lanthanum boride LaB$_6$ in #221 / PET-OMat-S (machine-learned potential) / volume: 10.2 A^3/atom; vs lab value: volume = 10.26 Å³/atom (diffraction)